DFT results

In experiments on TiPt3 (P-3m1), the volume is 14.61 Å³/atom (diffraction). Calculations on TiPt3 in P63/mmc with r²SCAN yield a volume of 15.1 Å³ per atom.